Simulation summary

According to r2SCAN+U, CuVF4 (space group P2_12_12) has a cell volume per atom of 12 Å³/atom.
According to r2SCAN+rVV10, Ag2Zn (space group P-3m1) (no spin) has a cell volume per atom of 16 Å³/atom.
According to r2SCAN+U, Sr4GaTi2RuO12 (space group C2/m) has a cell volume per atom of 12 Å³/atom.
At the r2SCAN level, Sr2HfZn (space group Pmma) shows a cell volume per atom of 37 Å³/atom.
At the r2SCAN+rVV10 level, Ni2Sc2Te5 (space group P4/mmm) shows a cell volume per atom of 24 Å³/atom.
At the r2SCAN level, Cu2IrO5 (space group P-1) shows a cell volume per atom of 10 Å³/atom.
At the r2SCAN+U level, FeRhO3 (space group P63/mmc) shows a cell volume per atom of 11 Å³/atom.
At the r2SCAN level, Cu2IrO4 (space group P-1) shows a cell volume per atom of 12 Å³/atom.
According to HSE06, V3O4 (space group I41/amd) has a cell volume per atom of 11 Å³/atom.
According to HSEsol, Cs2RbNbSe4 (space group Cmc2_1) has a cell volume per atom of 38 Å³/atom.
As measured, CuSe (P63/mmc) has a volume of 19.31 Å³/atom (diffraction). According to r2SCAN+rVV10, copper(II) selenide (space group Pmmn) (without spin polarization) has a cell volume per atom of 19 Å³/atom.
According to r2SCAN, GeNbO (space group Amm2) has a cell volume per atom of 16 Å³/atom.
At the r2SCAN+rVV10 level, MgRu2Te5 (space group I4/mcm) shows a cell volume per atom of 24 Å³/atom.
At the r2SCAN level, Ba2CuO2(BO3) (space group C2/m) shows a cell volume per atom of 16 Å³/atom.
According to r2SCAN, Fe7Al8 (space group P4/mmm) has a cell volume per atom of 13 Å³/atom.
At the PBEsol level, Ti3ZnC2 MAX phase shows a cell volume per atom of 12 Å³/atom.
At the r2SCAN level, AlTiTaN4 (space group I-4m2) shows a cell volume per atom of 10 Å³/atom.
According to r2SCAN, BaCoTe3 (space group P2_1/m) has a cell volume per atom of 32 Å³/atom.
According to r2SCAN+rVV10, LaBiZnO4 (space group P21/c) (no spin) has a cell volume per atom of 15 Å³/atom.
According to r2SCAN+U, ZnSc2CrO6 (space group P21/c) has a cell volume per atom of 11 Å³/atom.
At the r2SCAN level, BaCaS2 (space group C2/m) shows a cell volume per atom of 28 Å³/atom.
According to r2SCAN, VMo2Cr (space group P-3m1) has a cell volume per atom of 14 Å³/atom.
At the r2SCAN level, SrZr2O5 (space group P1) shows a cell volume per atom of 14 Å³/atom.
According to r2SCAN, BiHg3Se4I (space group P6_3mc) has a cell volume per atom of 31 Å³/atom.